Computed values

| Crystal | Space group | Case | Method | Result | measured |
|---|---|---|---|---|---|
| AlSbO3S | Cmcm, orthorhombic | - | r²SCAN+rVV10 | atomic volume 16 Å3/atom | - |
| La2FeRhTe6 | Pmn21 | - | r²SCAN+rVV10 | atomic volume 27 Å3/atom | - |
| WRe4OsC3 | P63mc, hexagonal | - | the RPA on the bulk modulus (on r²SCAN's orbitals) | B_RPA 402 GPa | - |
| Sc3Co8Ni12P6 | Fm-3m, cubic | double counting: fixed, bands: pbesol, kelvin: 600 | PBEsol+DMFT at 600 K with a fixed double counting, paramagnetic | band gap of the paramagnetic state from DMFT 0.0 eV; ratio of the DMFT effective mass to the band mass 1.44; DMFT Sommerfeld coefficient per mole of formula units 61.4 mJ/(mol K²); maximum persistent local magnetic moment along one axis in the paramagnetic state (DMFT) 0.23 μB; maximum DMFT instantaneous local moment √⟨m_z²⟩ 1.38 μB | - |
| Fe5PdGa6(0 0 1) slab | Immm, orthorhombic | - | r2SCAN meta-GGA | γ_surf 1.3 J/m² | - |
| ScSiO3 | P21/c, monoclinic | - | r2SCAN meta-GGA | theoretical energy band gap 4.0 eV | - |
| Mg3VO4 | Cmmm, orthorhombic | - | HSE06 hybrid DFT | theoretical energy band gap 3.2 eV | - |
| BaO | R-3, rhombohedral | - | r2SCAN meta-GGA | net magnetization 0.0 μB per atom | - |
| BaTi2Sb2(0 0 1) slab | I4/mmm, tetragonal | - | r2SCAN meta-GGA | γ_surf 0.6 J/m² | - |
| Fe3GaSb2(0001) slab | P6/mmm, hexagonal | - | r2SCAN meta-GGA | γ_surf 0.6 J/m² | - |
| perovskite CaSnO3 | - | - | HSE06 hybrid DFT | theoretical energy band gap 4.2 eV | optical gap 4.44 eV (at an unstated temperature) |
| ScNi4Al3 | R-3m, rhombohedral | - | r2SCAN meta-GGA | incompressibility 154 GPa | - |